Simulation summary

r²SCAN+rVV10 gives K2CuMnSe4 [Fddd] a net magnetic moment μ of 0.25 μB per atom. DFT (r2SCAN) predicts that FeAsS [Pmn21] has a sulfur electric field gradient (V<sub>zz</sub>) of 7.26 ×10²¹ V/m², a η of the EFG at S of 0.11, an absolute value of the nuclear quadrupole coupling constant of sulfur of 12.2 MHz and a highest nuclear quadrupole resonance frequency of sulfur of 6.10 MHz. DFT (r2SCAN) predicts that SrCaRh2Zn [Imm2] has an interband part of Im ε(ω) at a photon energy of 3 eV of 11 and an interband part of Im ε(ω) at a photon energy of 5 eV of 3.6. r²SCAN+rVV10 gives the scandium tin telluride Sc<sub>4</sub>SnTe<sub>3</sub> [No. 139] a ⟨q<sub>Bader</sub>⟩(Sc) of 1.53 e, a ⟨q<sub>Bader</sub>⟩(Sn) of -1.79 e and a ⟨q<sub>Bader</sub>⟩(Te) of -1.44 e. r²SCAN+U predicts that the lithium copper actinium fluoride Li<sub>4</sub>Cu<sub>3</sub>AcF<sub>12</sub> [No. 204] has a calculated E<sub>g</sub> (insulating spin channel) of 5.65 eV. r²SCAN+rVV10 predicts that the barium lead arsenide BaPb<sub>2</sub>As<sub>2</sub> [No. 166] has an interband part of Im ε(ω) at a photon energy of 3 eV of 26 and an interband part of Im ε(ω) at a photon energy of 5 eV of 4.6. DFT (r2SCAN) predicts that intermetallic CoAgSn<sub>4</sub> [No. 15] has a Co atomic magnetic moment μ(Co) of 0.83 Bohr magnetons. r²SCAN+rVV10 predicts that spinel CdIn<sub>2</sub>Se<sub>4</sub> [No. 227] has a cadmium electric field gradient (V<sub>zz</sub>) of 0.00 ×10²¹ V/m², an indium electric field gradient (V<sub>zz</sub>) of -1.31 ×10²¹ V/m², a η of the EFG at In of 0.00, an absolute value of the nuclear quadrupole coupling constant of indium of 24.4 MHz, a highest nuclear quadrupole resonance frequency of indium of 4.06 MHz and a selenium electric field gradient (V<sub>zz</sub>) of 4.82 ×10²¹ V/m². r²SCAN+U predicts that the copper manganese oxide CuMn<sub>2</sub>O<sub>4</sub> [No. 74] has a volume of 10.7 Å3/atom. As measured, CuMn2O4 (Fd-3m) has a volume of 10.25 Å³/atom (diffraction). r²SCAN shifted to the HSE06 gap gives the magnesium cadmium oxide Mg<sub>3</sub>CdO<sub>4</sub> [No. 47] a refractive index in the long-wavelength limit of 1.83, an optical dielectric constant of 3.35, a refractive index at a wavelength of 589 nm of 1.86, a zero-frequency electronic birefringence Δn(0) of 0.037, a birefringence Δn at 589 nm of 0.042 and a ν<sub>d</sub> of 39. r²SCAN+U gives the rubidium manganese vanadium oxide RbMnVO<sub>4</sub> [No. 173] an onset of opposite-spin states below the top of the valence band of 0.65 eV and an opposite-spin CBM relative to the overall CBM of 0.07 eV. DFT (r2SCAN) predicts that the rubidium yttrium plutonium oxide Rb<sub>3</sub>YPu<sub>2</sub>O<sub>9</sub> [No. 156] has a volume of 15.9 Å3/atom. r²SCAN+rVV10 gives SrCaI4 [P2/m] an effective mass of electrons at an angle of 7° to the crystallographic c axis of 0.55 m₀, an electron effective mass m<sub>e</sub>* along the b direction of 0.62 m₀ and a CB effective mass m<sub>e</sub>* at 7° from the a* direction of 0.93 m₀. r²SCAN+rVV10 predicts that C<sub>13</sub>H<sub>13</sub>NO<sub>2</sub>S [No. 4] has a C<sub>11</sub> of 15.5 GPa, a C<sub>12</sub> of 10.8 GPa, a C<sub>13</sub> of 7.9 GPa, a C<sub>22</sub> of 14.0 GPa, a C<sub>23</sub> of 9.3 GPa and a C<sub>33</sub> of 30.0 GPa. DFT (r2SCAN) gives ScGeSbO6 [P42nm] an elastic shear modulus of 114 GPa, an elastic modulus (E) of 292 GPa, a Poisson's ratio (μ) of 0.27, a D<sub>calc</sub> of 5.67 g/cm^3, a bulk modulus of 212 GPa and a universal elastic anisotropy index of 1.1. DFT (r2SCAN) predicts that the zirconium aluminum phosphide Zr<sub>5</sub>Al<sub>3</sub>P [No. 193] has a Bader volume averaged over Zr sites of 17.1 Å3, a Bader volume averaged over Al sites of 24.5 Å3 and a Bader volume averaged over P sites of 20.2 Å3.